[GGA-PBEsol] ZrCo2Ge (Immm): atomic volume = 13.4 Å³/atom
[PET-OMAD-S (machine-learned potential)] ordered In0.75Al0.25As0.25P0.75 (Pmm2): atomic volume = 24.7 Å³/atom
[GGA-PBEsol] RuAgBi2O6 (R3): atomic volume = 13.8 Å³/atom
[LDA] Tl2O2ClI (Pmm2): atomic volume = 22.7 Å³/atom
[AM05] Hf2ZrVN4 (P-6m2): atomic volume = 10.7 Å³/atom
[GGA-PBEsol] TaAl2Cu (P4/mmm): atomic volume = 14.5 Å³/atom
[MN15] TiRhCuSn (F-43m): atomic volume = 15.0 Å³/atom
[PET-MAD-S 1.6 (machine-learned potential)] BaRaCaTeO6 (F-43m): atomic volume = 15.2 Å³/atom
[r²SCAN] Ti3IrRh2 (P4/mmm): atomic volume = 14.8 Å³/atom
[PET-OMAD-S (machine-learned potential)] SrZnO2 (Pnma): atomic volume = 13.5 Å³/atom; vs measured: volume 13.90 Å³/atom (diffraction)
[HSE] ordered Sc0.75Al0.25N (I4/mmm), (001)-plane biaxial strain: +0.5%: atomic volume = 10.8 Å³/atom
[PET-OMat-S (machine-learned potential)] CaRu2GeP (I4mm): atomic volume = 17.3 Å³/atom
[r²SCAN] Ba3Ti2S7 (I4/mmm), at p = 1 GPa: atomic volume = 23.9 Å³/atom
[vdW-DF3-opt2] L12 TiAl3 (Pm-3m): atomic volume = 15.7 Å³/atom
[HSE] MgSnO3 (Pm-3m): atomic volume = 12.6 Å³/atom
[HISS] Mg4GeS5 (I4): atomic volume = 18.1 Å³/atom